Simulation summary

ordered Mg0.5Zn0.5GeAs2 (space group I-4) / HSEsol / volume: 23.1 Å^3/atom
VPd (space group Pmma) / AM05 / volume: 13.6 Å^3/atom
PdNiIn (space group P4/nmm) / r2SCAN-L / volume: 16.3 Å^3/atom
HfTi2Ru (space group P4/mmm) / DFT-r2SCAN / volume: 16.9 Å^3/atom
hafnium molybdate (space group P-3m1), -2.4% biaxial strain in the (0001) plane / r2SCAN+D3(BJ) / volume: 16.0 Å^3/atom
Cu4Sn (space group I4/m) / mBEEF / volume: 13.4 Å^3/atom
La2NiGe3 (space group Pmm2) / BEEF-vdW / volume: 22.7 Å^3/atom
NbWSSe3 (space group P3m1), at 2 GPa / HSE06+D3(BJ) / volume: 18.5 Å^3/atom
Ra2YMoO6 (space group Fm-3m), +0.75% biaxial strain in the (001) plane / DFT-PBEsol / volume: 15.1 Å^3/atom
NaCuC2 (space group P4/mmm) / r2SCAN+D4 / volume: 16.8 Å^3/atom
fcc gold / DFT-PBEsol / volume: 17.0 Å^3/atom; vs expt.: volume 16.96 Å³/atom (diffraction)
MgV2S6 (space group C2/m) / PET-OMAD-S (machine-learned potential) / volume: 22.4 Å^3/atom